{"compound": "AuAgIn3Sn", "space_group": "Pmm2", "method": "hybrid DFT (HSE06)", "theoretical bandgap energy [eV]": 0.00}
{"compound": "Ga2AlP2As", "space_group": "P3m1", "system": "+3.6% biaxial strain in the (0001) plane", "method": "r²SCAN+D3(BJ)", "theoretical bandgap energy [eV]": 1.17}
{"compound": "Be2HF3", "space_group": "C2", "method": "hybrid DFT (HSE06)", "theoretical bandgap energy [eV]": 9.00}
{"compound": "PbBr2", "space_group": "Pnma", "system": "keeping the PbCl2 lattice", "method": "DFT-LDA", "theoretical bandgap energy [eV]": 2.69}
{"compound": "K2Ag2Cd2Se3S", "space_group": "P1", "method": "hybrid DFT (HSE06)", "theoretical bandgap energy [eV]": 2.56}
{"compound": "MgCd2Te3", "space_group": "Cmc2_1", "system": "uniaxially strained by -2.25% along [001]", "method": "DFT-LDA", "theoretical bandgap energy [eV]": 1.04}
{"compound": "Rb2PbSb2", "space_group": "Ibam", "method": "DFT (r2SCAN)", "theoretical bandgap energy [eV]": 0.43}
{"compound": "rock-salt PbSe", "space_group": "Fm-3m", "measured": "band gap = 0.27 eV (powder, diffuse reflectance)", "method": "LAK", "theoretical bandgap energy [eV]": 1.01}
{"compound": "Tl3SbS3", "space_group": "R3m", "measured": "band gap = 1.78 eV (optical spectroscopy)", "method": "DFT (r2SCAN)", "theoretical bandgap energy [eV]": 1.78}
{"compound": "PbHgSn2Se4", "space_group": "Pmmm", "method": "DFT-LDA", "theoretical bandgap energy [eV]": 0.00}
{"compound": "In4PAsSb2", "space_group": "R3m", "method": "hybrid DFT (HSE06)", "theoretical bandgap energy [eV]": 0.00}
{"compound": "Cu5Si", "space_group": "P-62m", "method": "mBEEF", "theoretical bandgap energy [eV]": 0.00}
{"compound": "ZrSi2C3", "space_group": "Imm2", "method": "sX-LDA", "theoretical bandgap energy [eV]": 0.76}
{"compound": "ZrTiGe2O8", "space_group": "I-4", "method": "DFT-LDA", "theoretical bandgap energy [eV]": 2.70}
{"compound": "LaYMn2Co2As4", "space_group": "C222", "system": "on the lattice of LaYMn2Co2P4", "method": "PBEsol+SOC", "theoretical bandgap energy [eV]": 0.00}
{"compound": "argutite (GeO2)", "measured": "band gap = 4.68 eV (rutile, 10 K, optical absorption)", "method": "evGW@r²SCAN", "theoretical bandgap energy [eV]": 4.86}
{"compound": "AgIrZn2", "space_group": "I-4m2", "system": "keeping the MgIrZn2 lattice", "method": "DFT (PBEsol)", "theoretical bandgap energy [eV]": 0.00}
{"compound": "MgCN2", "space_group": "R-3m", "system": "+0.75% shear deformation between [11-20] and [1-100]", "method": "GW (G0W0@r²SCAN)", "theoretical bandgap energy [eV]": 6.53}
{"compound": "Hf2Mn3Ir", "space_group": "R-3m", "system": "-2% biaxial strain in the (11-20) plane", "method": "hybrid DFT (HSE06)", "remark": "not the ground state", "theoretical bandgap energy [eV]": 0.00}
{"compound": "Sc3In3AlN7", "space_group": "R3m", "method": "hybrid DFT (HSE06)", "theoretical bandgap energy [eV]": 2.24}
{"compound": "rock-salt ZrC", "space_group": "Fm-3m", "system": "+2% uniaxial strain along [111], other dimensions held", "method": "hybrid DFT (HSE06)", "theoretical bandgap energy [eV]": 0.00}
{"compound": "Zn2HfTiO6", "space_group": "R3", "method": "PBE0+SOC", "theoretical bandgap energy [eV]": 5.64}
{"compound": "Ta3Nb3Pt2", "space_group": "R32", "method": "hybrid DFT (HSE06)", "theoretical bandgap energy [eV]": 0.00}
{"compound": "K2TeBr4I2", "space_group": "I4/m", "system": "+3% biaxial strain parallel to (001)", "method": "DFT (r2SCAN)", "theoretical bandgap energy [eV]": 2.00}
{"compound": "BaMgGa", "space_group": "P4/nmm", "system": "keeping the BaMgSi lattice", "method": "WC", "theoretical bandgap energy [eV]": 0.00}
{"compound": "InAlN2", "space_group": "P-4m2", "system": "at 6 GPa", "measured": "Al0.5In0.5N (alloy, wurtzite, P63mc): optical gap = 2.56 eV (film, sputtered on sapphire, degenerate n-type 10^20-10^21 cm-3, Burstein-Moss shifted)", "method": "GW (G0W0@PBE)", "theoretical bandgap energy [eV]": 2.30}
{"compound": "Cs2H2STe", "space_group": "Pm", "method": "DD-r²SCANH", "theoretical bandgap energy [eV]": 5.11}
{"compound": "CdZn3Se3Te", "space_group": "Cm", "method": "GW (G0W0@r²SCAN)", "theoretical bandgap energy [eV]": 1.56}
{"compound": "WRuIr2", "space_group": "I-4m2", "method": "revTPSS", "theoretical bandgap energy [eV]": 0.00}
{"compound": "Sc2InAlN4", "space_group": "Pm", "system": "-2% uniaxial strain along [010]", "method": "hybrid DFT (HSE06)", "theoretical bandgap energy [eV]": 3.07}
{"compound": "In3BP3Sb", "space_group": "Amm2", "method": "r²SCAN0", "theoretical bandgap energy [eV]": 1.83}
{"compound": "TaMo5Rh2", "space_group": "P-4m2", "system": "on the lattice of TaV5Rh2", "method": "DFT (r2SCAN)", "theoretical bandgap energy [eV]": 0.00}